Calculated properties

La4Ti3O12 in R-3 by MACE-MPA-0 (machine-learned potential) → volume per atom 13 Å3/atom; vs observed: volume = 12.33 Å³/atom (diffraction)
Au₃InSb₂ in Cmcm by r2SCAN meta-GGA → unit cell dimension a 13.18 Å, unit-cell parameter b 7.598 Å, c lattice constant 5.587 Å, mass density 11.27 g/cm³, mean NN distance 2.830 Å, shortest In nearest-neighbour distance 2.880 Å
Ta2Ru3CrN6 in C2/m by PET-OMat-S (machine-learned potential) (remark: without LO-TO splitting) → top zone-centre optical mode 572 cm^-1
AsFeNi in P6̄2m by BEEF-vdW (remark: not the ground state) → DOS near E_F (about ±0.2 eV) 0.934 states/eV per atom, degree of spin polarisation around E_F -41.50 %, largest single-site spin moment (m_max) 2.307 μB
Cd₅Sc₄Ta in P4/mmm by HSE06 hybrid DFT → bulk modulus 78 GPa
S₅Se₃Sn₂Ta₂ in P3m1, 3 GPa by r²SCAN+D3(BJ) (remark: doubtful) → c lattice constant 23.09 Å
AlCo₂Cu₂GaTi₂ in P4̄m2 by v2-sregTM → DOS near E_F (about ±0.2 eV) 0.906 states/eV per atom
AlCuTe₈V₄ in P4̄2m by PET-OMat-S (machine-learned potential) (remark: without LO-TO splitting) → top zone-centre optical mode 284 cm^-1
La2CuN3 in Immm by DFT (PBEsol) → calculated energy band gap 0.0 eV
Ba₂LaO₆Ru in P1̄ by HSE06 hybrid DFT → maximum distance from La to its first-shell neighbors 2.352 Å
C₆H₁₈I₂N₂Pd in C2/m by HSE12s → calculated energy band gap 3.0 eV
Cs2PbF6 in Fm-3m, on the lattice of Cs2SnF6 by HSE06 hybrid DFT → electron effective mass m* 1.03 m₀
MoN₆W₅ in P3m1, under biaxial strain of -1% in the (0001) plane by MACE-MPA-0 (machine-learned potential) → strain energy per atom 2.887 meV atom⁻¹, mean in-plane stress (negative in compression) -4.088 GPa
BaPbS₆Ta₂ in P4/mmm by r²SCAN+rVV10 (remark: doubtful) → DOS near E_F (about ±0.2 eV) 0.298 states/eV per atom
Cd4AsSe2I in Fmm2 by HSE06 hybrid DFT → unit cell dimension a 8.903 Å, unit-cell parameter b 8.910 Å, c lattice constant 12.65 Å, mass density 5.357 g/cm³, mean NN distance 2.654 Å
Mn₄N in Pm3̄m, uniaxial strain ∥ [111]: +1.6% by r2SCAN meta-GGA → total magnetic moment per atom 2.8 Bohr magnetons per atom; vs observed: unstrained Mn4N (Pm-3m): saturation moment per atom = 0.2 μB
PbTe₂Zn in P3m1 by DFT (PBEsol) → formation energy per atom -0.2 eV per atom
TiNbCo3Al3 in Pmm2, on the lattice of TiNbRu3Al3 by DFT (PBEsol) → DOS near E_F (about ±0.2 eV) 0.956 states/eV per atom, degree of spin polarisation around E_F -15.04 %, largest single-site spin moment (m_max) 0.984 μB
Ti3Ni4Ge4 in Immm, at 3 GPa by r2SCAN meta-GGA → unit cell dimension a 3.756 Å, unit-cell parameter b 6.394 Å, c lattice constant 12.34 Å, mass density 7.497 g/cm³, mean NN distance 2.408 Å, shortest Ni nearest-neighbour distance 2.290 Å
C₁₀H₂F₄O₂Te in P1̄ by DFT-LDA → electron effective mass m* 1.06 m₀
tetragonal LaVO4 in I41/amd by r2SCAN meta-GGA → unit cell dimension a 7.462 Å, c lattice constant 6.550 Å, mass density 4.623 g/cm³, mean NN distance 1.841 Å, shortest O nearest-neighbour distance 1.716 Å, maximum distance from O to its first-shell neighbors 1.716 Å; vs observed: a = 7.458, c = 6.542 Å (X-ray diffraction)
AuPd₄Sb in R3̄m by HSE06 hybrid DFT → volume per atom 19 Å3/atom
CuPd₂V in Fmmm by DFT (PBEsol) (remark: doubtful: it relaxed to a cell whose proportions differ from the given one's by over 8%) → formation energy per atom -0.2 eV per atom
CdSe₄TeZn₄ in R3m, under biaxial strain of -1% in the (0001) plane by Stillinger-Weber (force field) → volume per atom 24 Å3/atom
IrTi7 in Fmmm by DFT (PBEsol) → formation energy per atom -0.2 eV per atom
Co₂MoNbRu₂ in Cm, under biaxial strain of -1.5% in the (001) plane by DFT-LDA → calculated energy band gap 0.0 eV
CoHfIrSc in F4̄3m, under biaxial strain of -2% in the (110) plane by MS-PBEl → total magnetic moment per atom 0.3 Bohr magnetons per atom
CrCsTe₂ in R3m, +1% equibiaxial strain in (0001), other strain components zero by PBEsol+DMFT → largest lasting magnetic moment of any d shell in the paramagnetic regime 3.418 μB, max. instantaneous d moment 3.612 μB
Au₅W in P6̄2m, under biaxial strain of +1.2% in the (0001) plane by DFT (PBEsol) → volume per atom 17 Å3/atom
HgS₃TeZn₃ in P3m1 by HSE06 hybrid DFT → calculated energy band gap 0.8 eV
Mg₂NY₆ in Fm3̄m, under biaxial strain of -0.8% in the (001) plane by TASK → calculated energy band gap 0.0 eV
Cr2NbWN4 in P3m1, +0.8% biaxial strain in the (0001) plane by PET-OMat-S (machine-learned potential) → volume per atom 12 Å3/atom